DFT results

Compound	Space group	System	measured	Theory	Remark	Calculated smallest direct gap [eV]
rhombohedral KAsF6	R-3	+3% uniaxial strain along [11-20]	-	HSE06@PBE	-	7.271
BiSbTe3	R3m	under biaxial strain of -2.25% in the (0001) plane, other dimensions fixed	-	LDA	doubtful: the gap is so narrow that the bands may be crossed or inverted	0.056
Ba2YTaO6	Fm-3m	-	band gap 4.6 eV (powder, diffuse reflectance)	GW (G0W0 from PBE)	-	4.803
NaCl-type lithium hydride	-	+1% strain applied along the [111] axis	-	HSE06@PBE	-	3.990
PbGe3Se4	Pm	-	-	GW (G0W0 from PBEsol)	-	1.200
ordered AlSb0.25P0.25As0.5	Pm	+0.75% strain applied along the [001] axis	-	HSE06@PBE	-	1.313
HfSnCl6	P312	P = 3 GPa	-	PBE	-	2.966
GeSn2N4	Pm	-	-	HSE06@PBE	-	1.677
2H beta-gallium selenide	-	+1.12% shear deformation between [1-100] and [0001]	unstrained GaSe (P63/mmc): smallest direct gap 1.97 eV (powder, diffuse reflectance)	PBE+D3(BJ)	-	0.842
IrSbS	Pca21	-	-	PBEsol	-	1.473
PbSnTe2	P4/mmm	+2.4% strain applied along the [001] axis	-	vdW-DF-cx	-	0.147
ordered Mg0.75Zn0.25S0.5Se0.5	I4/mmm	+0.75% strain applied along the [100] axis	-	r²SCAN	-	1.705